First-principles data

When a (001) slab of MgZrN2 (about 11 Å thick ({11-20} on the underlying hexagonal axes), with Ca for the outermost Mg) is calculated with SCAN+rVV10, the ionization potential (IP) is 3.15 eV.
When a Si_B center in AlBN2 (space group C222) (under +3% of biaxial strain in the (110) plane ({100} on the underlying cubic axes), 12.5% Si) is calculated with PBEsol, the unit-cell parameter a is 3.914 Å, the unit-cell edge length b is 4.068 Å, the cell parameter along the c axis is 8.470 Å, the average of the 4 shortest interatomic distances from the doping site is 1.773 Å and the per-atom volume change ΔV/V0 is 1.847 %.
We ran PBEsol on Li2NbVSe4(11-20) (space group P-6m2) (8.6 Å film) (remark: doubtful) and found that its calculated band gap is 0.00 eV.
We ran PBEsol on a Sr_La center (site 1 of 2) in La3TiPd12 (space group P4/mmm) (1 in 6) and found that its N(E) within ~0.4 eV of EF is 0.392 states/eV per atom.
We ran r2SCAN+rVV10 on a neutral V_Br center (next to 1 Ca and 2 Pb) in a sheet of Ca2PbBr6 (27-atom cell) (remark: doubtful) and found that its ionization potential (IP) is 5.13 eV.
When BaCu2In(11-20) (space group R-3m) (9.0 Å film) is calculated with r2SCAN+SOC, the E_surf is 0.80 J m⁻².
We ran PBEsol on a Cd_Mg center in Mg2Y3Al (space group P-3m1) (1 in 12) and found that its substitution energy is -0.55 eV.
We ran r2SCAN on Fe6IrAl (space group C2/m) and found that its net magnetization is 2.14 μB per atom.
When Y2Ge3 (space group C2/m) is calculated with mBEEF, the calculated band gap is 0.00 eV.
When CaYAgS3(010) (space group P2_1/m) (7.8 Å film) is calculated with r2SCAN+SOC, the calculated band gap is 2.22 eV.
We ran BEEF-vdW on InAl2P2As (space group I-4m2) (remark: doubtful) and found that its electron effective mass m* is 0.35 m_e.
When the (010) surface of La6Co2N (space group C2/m) (5.7 Å film) is calculated with r2SCAN, the work function Φ is 2.51 eV.
When a Zr_Sc center (8-fold site) in Sc3Zn2Ga (space group P-3m1) (1 in 18) is calculated with LDA, the N(E) within ~0.4 eV of EF is 0.751 states/eV per atom.
When a neutral Pt_Se center (site 7 of 9) in Pt5Se9Te (space group P1) (30-atom cell, from the pure elements) is calculated with LDA (remark: doubtful: it includes the strain energy of another functional's geometry), the defect formation enthalpy ΔHf is 1.72 eV.
When Ba2ScBiO2Te3 (space group Cm) is calculated with r2SCAN, the formation energy per atom is -2.00 eV/atom.
When a Bi_Ba center in Ba2LaTaO6 (space group R-3) (1 in 6) is calculated with HSE06, the calculated largest energy gap near the Fermi level is 2.248 eV, the calculated highest occupied to lowest unoccupied eigenvalue gap is 1.497 eV, the total spin moment ms of the cell is 1 μB and the maximum atom-resolved spin moment is 0.257 μB.
We ran HSE06 on a Sn_Sb center in Nb3Sb2Te5 (space group I-43m) (1 in 8) (remark: doubtful: it includes the strain energy of another functional's geometry) and found that its substitution energy is 0.93 eV.
When TiNiCuAl (space group F-43m) is calculated with LDA, the N(E) within ~0.2 eV of EF is 0.514 states/eV per atom and the mean carrier speed at the Fermi energy is 3.135 10⁵ m/s.
We ran PET-OMat-S+D3(BJ) (machine-learned potential) on Ti3Br5Cl (space group Cm) and found that its average volume per atom is 21.8 A^3/atom.
We ran vdW-DF-C09 on PtPd3Ag2(100) (space group P2_1/m) (7.9 Å film) and found that its work function Φ is 5.26 eV.
When ScNi9Ge2 (space group P4/mmm) is calculated with r2SCAN, the N(E) within ~0.4 eV of EF is 0.753 states/eV per atom.
When FrCdP(100) (space group P4/nmm) (15.7 Å film) is calculated with r2SCAN+SOC (remark: doubtful: it includes the strain energy of another functional's geometry), the E_surf is 0.41 J m⁻².
When a neutral V_As center (site 1 of 4) in Ga7P3As4 (space group Imm2) (28-atom cell, from the pure elements) is calculated with TM (remark: doubtful: it includes the strain energy of another functional's geometry), the defect formation enthalpy ΔHf is 3.16 eV.
We ran LDA on Y2NiGe(010) (space group P2_1/m) (8.2 Å film) (remark: doubtful: it includes the strain energy of another functional's geometry) and found that its E_surf is 1.49 J m⁻².
When InSbS (space group Cm) is calculated with rev-vdW-DF2, the direction-averaged hole mass mh (harmonic mean) is 0.411 m_e.
When a Sc_Cd center in orthorhombic cadmium diphosphide (1 in 16) is calculated with PBEsol, the calculated largest energy gap near the Fermi level is 0.923 eV and the calculated highest occupied to lowest unoccupied eigenvalue gap is 0.070 eV. Experiment gives undoped CdP2 (P43212) a band gap of 2.06 eV (single crystal, 300 K).
When a nanosheet of cobalt(II) fluorosulfate (space group P-3) (2 layers) is calculated with HISS, the direction-averaged hole mass mh (harmonic mean) is 3.257 m_e and the maximum atom-resolved spin moment is 2.749 μB.
When a neutral Ga_Rh center in LaRhGa3 (space group I4mm) (25-atom cell) is calculated with r2SCAN, the N(E) within ~0.4 eV of EF is 0.466 states/eV per atom.
We ran HSE06 on As substituting for P (site 3 of 5) in InGa3AlP5 (space group Imm2) (10% As) and found that its calculated largest energy gap near the Fermi level is 2.021 eV and its calculated highest occupied to lowest unoccupied eigenvalue gap is 2.021 eV.
When SrRuNiO6(11-20) (space group P312) (7.5 Å film) is calculated with r2SCAN (remark: doubtful), the ionization potential (IP) is 6.41 eV.
When Zn2Sn2PBi3 (space group C2) is calculated with PET-OMAD-S (machine-learned potential), the Debye temperature ΘD from the average sound velocity is 167.8 K.
When Sr2Au2Al(100) (space group Fdd2) (8.1 Å film) is calculated with HSEsol, the work function Φ is 2.95 eV.